Task: estimate the SevenNet-l3i5 (machine-learned potential) result for CuInO (C2/m, monoclinic).
Answer: heat of formation -0.49 eV/atom

Task: estimate the BLYP result for Zn4MgO5 (R3m, rhombohedral) (remark: doubtful: it includes the strain energy of another functional's geometry).
Answer: heat of formation -1.89 eV/atom

Task: estimate the PBEsol result for Ga2In3P5 (R3m, rhombohedral) (uniaxial [11-20] strain of +0.75%).
Answer: mean transverse normal strain -0.195 %

Q: What does r²SCAN give for HgYCsSe3 (Cmcm, orthorhombic) (+1% (001) biaxial strain)?
A: The a-axis lattice constant is 4.316 Å, the b-axis length is 16.31 Å, the unit-cell edge length c is 11.09 Å, the density is 5.609 g/cm3, the mean nearest-neighbor separation is 2.866 Å and the smallest first-neighbour distance of mercury is 2.599 Å.
Experimentally, HgYCsSe3 (Cmcm) has a = 4.223, b = 15.839, c = 10.997 Å (153 K, diffraction, on the paper's own axes). Experimentally, unstrained HgYCsSe3 (orthorhombic, Cmcm) has a density of 5.954 g/cm³ (calculated from X-ray cell).

Task: estimate the PBEsol result for NbTiO4 (Pmn21, orthorhombic) (+2.4% (100) biaxial strain, out-of-plane dimension fixed).
Answer: mean nearest-neighbor separation 1.996 Å, smallest first-neighbour distance of oxygen 1.930 Å and distance from O to its farthest first-shell neighbor 2.100 Å

Task: estimate the PET-OMAD-S (machine-learned potential) result for Sn2AuCu5 (Amm2, orthorhombic).
Answer: lowest zone-center optical phonon frequency (negative if imaginary) 61.19 cm⁻¹

Q: What does PBE+U give for BiCuO2 (P4mm, tetragonal)?
A: The density of states N(E) averaged over approximately E_F ± 0.2 eV is 0.156 states/eV per atom and the average Fermi velocity is 5.262 10⁵ m/s.

Q: What does PET-OMat-S (machine-learned potential) give for NbCrCN (R3m, rhombohedral)?
A: The VRH shear modulus G is 83.53 GPa, the polycrystalline Young's modulus (Hill) is 226.1 GPa, the elastic stiffness constant C11 is 464.8 GPa, the elastic stiffness constant C12 is 189.2 GPa, the elastic stiffness constant C13 is 162.0 GPa and the elastic stiffness constant C33 is 373.0 GPa.

Task: estimate the GW (G₀W₀@PBE) result for Ga3AlP2Sb2 (Amm2).
Answer: calculated bandgap energy 0.73 eV

Q: What does MACE-MPA-0 (machine-learned potential) give for NiNbMo2 (Fm-3m)?
A: The VRH shear modulus G is 33.58 GPa, the polycrystalline Young's modulus (Hill) is 96.07 GPa, the elastic stiffness constant C11 is 241.9 GPa, the elastic stiffness constant C12 is 225.2 GPa, the elastic stiffness constant C44 is 76.54 GPa and the ν_VRH is 0.431.

Task: estimate the BLYP result for AlF3 (Pm-3m) (remark: doubtful).
Answer: harmonic mean of the directional hole effective masses 2.362 m₀

Q: What does PBEsol give for NiCoRuCu (F-43m, cubic) (remark: doubtful)?
A: The density of states N(E) averaged over approximately E_F ± 0.2 eV is 1.293 states/eV per atom and the spin polarization around the Fermi energy is -39.24 %.

Q: What does LDA give for SnTiS4 (P-3m1, trigonal) (+2.4% (0001) biaxial strain, out-of-plane dimension fixed)?
A: The calculated bandgap energy is 0.20 eV.

Q: What does RPBE give for La2BiAlO6 (P4/mmm) (remark: doubtful)?
A: The density of states N(E) averaged over approximately E_F ± 0.2 eV is 0.321 states/eV per atom.

Task: estimate the PBEsol result for rock-salt PbSe (-1% (001) biaxial strain).
Answer: average volume per atom 28.5 Å³/atom
In the lab, unstrained PbSe (Fm-3m) shows a volume of 28.45 Å³/atom (120 K, diffraction).

Task: estimate the PBE result for hexagonal LaCl3 (P63/m) (-1.6% biaxial strain in the (0001) plane).
Answer: calculated bandgap energy 3.98 eV
Experimentally, unstrained LaCl3 (P63/m) has a band gap of 7.0 eV.